crystal	space group	case	functional	remark	result	lab value
La2NiSnO6	P21/c	-	r²SCAN	-	theoretical band gap 2.46 eV	-
Sr2CdFeO4	No. 139	biaxially strained by -1.6% in the (100) plane	GGA-PBEsol	-	lattice constant c 6.590 Å; density 6.142 g/cm³; mean distance to the nearest neighbour 2.099 Å; shortest distance from Cd to its first shell of neighbours 2.223 Å; longest distance from Cd to its first shell of neighbours 2.223 Å; strain normal to the (100) plane 0.770 %	-
Sn3GeSi2N8	No. 6	P = 2 GPa	DFT-LDA	-	electron effective mass 0.30 m_e	-
Pb3ZrHf2O9	No. 6	-	MACE-MPA-0 (machine-learned potential)	-	volume 14.8 Å³/atom	-
Cd2HgZn3Te6	P3m1	P3m1 order with 30% unlike pairs	MACE-MPA-0 (machine-learned potential)	-	volume 33.2 Å³/atom	-
SrNbO3	No. 221	-	GGA-PBEsol	-	volume 13.0 Å³/atom	SrNbO3 (Pnma): volume 13.07 Å³/atom (diffraction)
Mo2Pt	No. 155	-	MACE-MPA-0 (machine-learned potential)	-	formation energy -0.15 eV/atom	-
Sr2MgGe2O7 melilite	-	uniaxial strain ε = +0.5% along [001]	PET-MAD-S 1.6 (machine-learned potential)	-	volume 14.8 Å³/atom	-
RbLiIBr	No. 160	-	DFT-LDA	-	theoretical smallest direct gap 3.145 eV	-
TaAl5	No. 167	-	PET-OMat-S (machine-learned potential)	-	volume 16.4 Å³/atom	-
NbMo2	P-3m1	-	GGA-PBEsol	-	volume 16.4 Å³/atom	-
Au2Ga2S3Se	No. 156	-	PBE+D3(BJ)	-	formation energy -0.18 eV/atom	-
W2ReO9	No. 65	-	GGA-PBE	doubtful	formation energy -1.95 eV/atom	-
CdZnGe4O10	No. 38	-	MACE-MPA-0 (machine-learned potential)	-	formation energy -1.61 eV/atom	-
Pb2HfTiO6	No. 99	P = 20 GPa	HSE	-	theoretical band gap 2.95 eV	-
Sn2S3Se	No. 46	biaxially strained by -0.5% in the (001) plane	GGA-PBE	-	volume 25.0 Å³/atom	-
Sc2Li2Sn	P4/mbm	-	PET-OMat-S (machine-learned potential)	-	formation energy -0.19 eV/atom	-
Cu2GaAlO4	No. 164	-	GGA-PBE	doubtful	hole mass (harmonic mean over directions) 2.132 m_e	-
Gd2Au2Cd	P4/mbm	-	PBE+U	-	volume 24.6 Å³/atom	-
WMo3Te8	No. 6	-	PBE+D3(BJ)	-	density of states within about 0.4 eV of the Fermi level 0.351 states/eV per atom	-
In2Ga6Se5S3	No. 156	uniaxial [11-20] strain of +1.6%, laterally clamped	PBE+D3(BJ)	-	hole mass (harmonic mean over directions) 0.239 m_e; energy relative to the unstrained cell 1.501 meV/atom; uniaxial stress, positive in tension 1.350 GPa	-
Ge8Se3Te5	No. 8	biaxially strained by +3% in the (001) plane	HSE06@PBE	-	theoretical band gap 0.36 eV	-
Ga5AlP3As3	Pmm2	+1% uniaxial strain along [001]	HSE06@PBE	-	theoretical band gap 1.98 eV	-
Al2NP	No. 160	+1.5% biaxial strain in (0001), no Poisson relaxation	optB86b-vdW	-	energy relative to the unstrained cell 5.320 meV/atom; mean in-plane stress, positive in tension 3.699 GPa	-
Ba3Ta2VO9	No. 164	-	PBE+U	-	largest spin moment on one atom 2.560 μB	-
YInO3	R32	-	r²SCAN+D3(BJ)	-	shear modulus (Hill average) 64.04 GPa; Young's modulus (Hill average) 170.0 GPa; elastic constant C11 276.4 GPa; elastic constant C12 144.1 GPa; elastic constant C13 115.3 GPa	-
Pd4GeSi	No. 187	keeping the Ni4GeSi lattice	GGA-PBE	-	density of states within about 0.2 eV of the Fermi level 0.341 states/eV per atom	-
chalcopyrite beryllium silicon nitride	No. 122	uniaxial strain ε = +0.8% along [001]	mBJ	doubtful	hole mass (harmonic mean over directions) 0.793 m_e	-
GeSnSTe	No. 123	-	GGA-PBE	without LO-TO splitting	highest zone-center phonon 121 cm-1	-
Ba2PbSnF8	No. 99	-	MS2	doubtful: it includes the strain energy of another functional's geometry	formation energy -3.10 eV/atom	-
cubic Ba2BiSbO6	-	biaxially strained by +2.4% in the (001) plane	GLLB-SC	-	hole mass (harmonic mean over directions) 0.639 m_e	-
Hf2TaC3	No. 164	-	GGA-PBEsol	-	volume 11.7 Å³/atom	-